{"compound": "WMo", "space_group": "Cmmm", "system": "+1.5% strain along the [001] axis, no transverse cell relaxation", "method": "MACE-MPA-0 (machine-learned potential)", "total energy per atom referenced to zero strain [meV atom⁻¹]": 5.440, "stress along the uniaxial loading direction (positive for tension) [GPa]": 7.144}
{"compound": "Cs₂CdS₂O₆", "space_group": "R3̄m", "method": "GGA-PBE", "average volume per atom [Å3/atom]": 19.2}
{"compound": "hexagonal close-packed Pd", "system": "sheared by +4.5% between the [11̄00] and [0001] axes", "method": "r²SCAN", "softest optical mode frequency at q = 0 (negative if unstable) [cm-1]": 57.74}
{"compound": "Pb3Zr2TiO9", "space_group": "Pm", "system": "+1.6% biaxial strain in the (010) plane", "method": "GGA-PBEsol", "total energy per atom referenced to zero strain [meV atom⁻¹]": 4.164, "average in-plane stress (σ_xx + σ_yy)/2 (tensile > 0) [GPa]": 2.929}
{"compound": "Ca₅Ga₂As₆", "space_group": "Pbam", "lab value": "volume = 23.90 Å³/atom (diffraction)", "method": "r²SCAN", "average volume per atom [Å3/atom]": 24.0}
{"compound": "SnSeTe", "system": "sheet, +3.6% biaxial strain in its plane", "method": "r²SCAN", "remark": "without LO-TO splitting", "highest Γ-point phonon frequency [cm-1]": 216}
{"compound": "In₂Ga₂SiO₈", "space_group": "C2/m", "method": "GGA-PBE", "average volume per atom [Å3/atom]": 12.5}
{"compound": "PdNi₃", "space_group": "C2/m", "system": "[001] axis strained uniaxially by +1.6%", "lab value": "unstrained Ni0.75Pd0.25 (alloy, Fm-3m): saturation moment per atom = 0.59 μB", "method": "GGA-PBE", "net spin moment [μ_B/atom]": 0.59}
{"compound": "MgScS₂I", "space_group": "I4̄m2", "method": "PET-MAD-S 1.6+D3(BJ) (machine-learned potential)", "stiffness matrix element C44 [GPa]": 16.53, "Hill-averaged Poisson ratio": 0.353, "isotropic aggregate V_P [km s⁻¹]": 4.840, "aggregate shear-wave velocity V_S [km s⁻¹]": 2.304, "Debye temperature from elastic constants [K]": 259.2}
{"compound": "CoPtFe₂", "space_group": "Pmmm", "method": "WC", "D(E) averaged from about 0.2 eV below to about 0.2 eV above E_F [states/eV per atom]": 1.013, "average Fermi velocity [10⁵ m/s]": 3.024, "degree of spin polarisation around E_F [%]": -62.05, "largest on-site spin moment [μ_B]": 2.750}
{"compound": "GaScAl₂O₆", "space_group": "Pmma", "system": "33% unlike-species pairs, Pmma ordering", "method": "MACE-MPA-0 (machine-learned potential)", "formation enthalpy [eV per atom]": -2.90}
{"compound": "Ag₃Cu₃Sn₂", "space_group": "Pm", "method": "WC", "D(E) averaged from about 0.2 eV below to about 0.2 eV above E_F [states/eV per atom]": 0.289}
{"compound": "SrGe₆N₈", "space_group": "Imm2", "method": "MACE-MPA-0 (machine-learned potential)", "G_H [GPa]": 47.49, "aggregate Young's modulus Y (VRH) [GPa]": 119.5, "Hill-averaged Poisson ratio": 0.258, "isotropic aggregate V_P [km s⁻¹]": 5.410, "aggregate shear-wave velocity V_S [km s⁻¹]": 3.088, "Debye temperature from elastic constants [K]": 422.6}
{"compound": "MgCdI₄", "system": "ultrathin sheet", "method": "PBE+D3", "valence band maximum below the vacuum level [eV]": 6.15}
{"compound": "Heusler Co₂MnSi", "space_group": "Fm3̄m", "method": "PET-OMat-S (machine-learned potential)", "remark": "without LO-TO splitting", "highest Γ-point phonon frequency [cm-1]": 305}
{"compound": "In₂Al₂P₃As", "space_group": "Pmm2", "system": "keeping the In₂Ga₂P₃As lattice", "method": "GGA-PBEsol", "calculated direct band gap [eV]": 1.289}
{"compound": "Ag2WO4", "space_group": "Fd-3m", "method": "SevenNet-l3i5 (machine-learned potential)", "average volume per atom [Å3/atom]": 15.4}
{"compound": "BaSrCd4Si4", "space_group": "Cm", "system": "+3% biaxial strain in the (001) plane", "method": "GGA-PBEsol", "D(E) averaged from about 0.2 eV below to about 0.2 eV above E_F [states/eV per atom]": 0.329, "total energy per atom referenced to zero strain [meV atom⁻¹]": 14.36, "average in-plane stress (σ_xx + σ_yy)/2 (tensile > 0) [GPa]": 3.239}
{"compound": "WTi3Si4", "space_group": "Pmm2", "system": "-0.5% uniaxial strain along [001]", "method": "r²SCAN", "maximum distance from Si to its first-shell neighbors [Å]": 3.014, "⟨ε_⊥⟩ [%]": 0.166}
{"compound": "LiCaSb", "space_group": "P4/nmm", "system": "biaxially strained by +3% in the (001) plane", "method": "PET-OMat-S+D3(BJ) (machine-learned potential)", "softest optical mode frequency at q = 0 (negative if unstable) [cm-1]": 84.24}
{"compound": "Pb₂ZrTiO₆", "space_group": "R3m", "method": "HSE", "calculated bandgap [eV]": 4.10}
{"compound": "YAlGa₄N₆", "space_group": "Cm", "method": "GW (G₀W₀@PBEsol)", "calculated bandgap [eV]": 3.07}
{"compound": "Ge₅Si₂C", "space_group": "P3m1", "system": "[112̄0] axis strained uniaxially by +1.5%", "method": "GFN1-xTB (tight binding)", "average volume per atom [Å3/atom]": 21.0}
{"compound": "MnRuPtGa", "space_group": "F-43m", "method": "GGA-PBE", "D(E) averaged from about 0.2 eV below to about 0.2 eV above E_F [states/eV per atom]": 0.612, "average Fermi velocity [10⁵ m/s]": 2.088, "degree of spin polarisation around E_F [%]": 90.66, "largest on-site spin moment [μ_B]": 3.452}